Calculated properties

| compound | symmetry | system | theory | remark | E<sub>form</sub> [eV per atom] | lab value |
|---|---|---|---|---|---|---|
| YGaSiGe | P4/mmm | 2 + 2 superlattice | SevenNet-0 (machine-learned potential) | - | -0.43 | - |
| Ta<sub>4</sub>W<sub>2</sub>TiAl | P4/mmm, tetragonal | superlattice with 1/1 periodicity | PBEsol | - | -0.06 | - |
| ordered CdS<sub>0.25</sub>Se<sub>0.25</sub>Te<sub>0.5</sub> | I-4, tetragonal | - | HSE06 | - | -0.65 | - |
| Ir2TeSeF2 | P3m1 | 1 + 1 superlattice | RPA@r2SCAN | - | -0.62 | - |
| Li<sub>3</sub>AgH<sub>4</sub>S<sub>4</sub> | P2, monoclinic | - | PBEsol | - | -0.62 | - |
| Sc<sub>4</sub>CuAuZnAl | R-3m, rhombohedral | superlattice with 2/2 periodicity | HSE06 | - | -0.50 | - |
| LiTaO<sub>2</sub> | P6<sub>3</sub>/mmc, hexagonal | - | RPA@r2SCAN | - | -2.57 | - |
| Pd<sub>2</sub>CuNiIn<sub>4</sub>Bi<sub>2</sub> | P3m1, trigonal | superlattice with 1/1 periodicity | AM05 | doubtful: it includes the strain energy of another functional's geometry | -0.14 | - |
| TiCo | Pm-3m | - | AM05 | doubtful: it includes the strain energy of another functional's geometry | -0.39 | formation enthalpy -82.6 kJ/mol (298 K, direct synthesis calorimetry) |
| ordered Sr<sub>0.5</sub>Ca<sub>0.5</sub>Co<sub>2</sub>Ga<sub>2</sub> | F222, orthorhombic | superlattice with 1/1 periodicity | r2SCAN+rVV10 | - | -0.14 | - |
| Ta4Pt4SiGe3 | Pm | - | r2SCAN | - | -0.53 | - |
| MoCr<sub>5</sub>AlGa | Pmm2, orthorhombic | superlattice with 1/1 periodicity | r2SCAN | - | 0.12 | - |
| ordered IrCoSi<sub>0.5</sub>Ge<sub>0.5</sub> | P4mm, tetragonal | superlattice with 1/1 periodicity | MS2 | doubtful: it includes the strain energy of another functional's geometry | -0.20 | - |
| Zr2Co | I4/mmm | - | r2SCAN | - | -0.21 | Zr2Co (I4/mcm): formation enthalpy -79.3 kJ/mol (by direct synthesis calorimetry) |
| GeGaBiSe | P3m1, trigonal | - | r2SCAN+D3(BJ) | - | -0.21 | - |
| strontium astatide (SrAt<sub>2</sub>) | P-3m1, trigonal | - | r2SCAN+rVV10 | doubtful: it includes the strain energy of another functional's geometry | -1.93 | - |
| ordered Ag<sub>2</sub>PbSe<sub>1.5</sub>S<sub>1.5</sub> | Cm, monoclinic | superlattice with 2/2 periodicity | MACE-MPA-0 (machine-learned potential) | - | -0.12 | - |
| SrGeN | P4/nmm, tetragonal | - | r2SCAN | - | -0.68 | - |
| ordered Ta<sub>0.5</sub>Nb<sub>0.5</sub>Au<sub>4</sub>Ag | P4/mmm, tetragonal | superlattice with 2/2 periodicity | PBEsol | - | -0.09 | - |
| CsCl-type rhodium aluminide | - | - | MACE-MPA-0 (machine-learned potential) | - | -1.11 | formation enthalpy -1.102 eV/atom (powder, direct synthesis calorimetry) |
| CrMoB | P4/nbm, tetragonal | superlattice with 2/2 periodicity | TM | doubtful: it includes the strain energy of another functional's geometry | -0.34 | - |
| NbS2H | - | sheet | PET-MAD-S 1.6 (machine-learned potential) | doubtful: it includes the strain energy of another functional's geometry | -0.92 | - |
| ordered Sc<sub>0.5</sub>In<sub>0.5</sub>N | Cmmm, orthorhombic | superlattice with 1/1 periodicity | PET-OMat-S (machine-learned potential) | - | -0.79 | - |
| HfPdNiAl | F-43m, cubic | - | RPA@r2SCAN | - | -0.67 | - |